| Formula | Space group | Case | Functional | Remark | Result | lab value |
|---|---|---|---|---|---|---|
| Cu3SrSi4O12 | Im-3, no. 204 | - | DFT (PBEsol) | - | frequency of the lowest Γ-point optical mode (negative values denote imaginary frequencies) 146.2 cm^-1 | - |
| IrNiRu4Ta2 | P4/mmm, no. 123 | - | TM | - | mean density of states in a window of roughly ±0.2 eV centred on E_F 0.984 states/eV per atom | - |
| Cu3NbSe4 | I-42m | - | r2SCAN meta-GGA | - | theoretical direct gap E_g,dir 0.512 eV | Cu3NbSe4 (P-43m): smallest direct gap = 2.45 eV (powder, optical absorption) |
| NiCO3 (nickel(II) carbonate) | R-3c, no. 167 | uniaxial strain ε = -1% along [1-100] | DFT (PBEsol) | not the ground state; doubtful | hole eff. mass (directional harmonic avg.) 1.894 m_0 | - |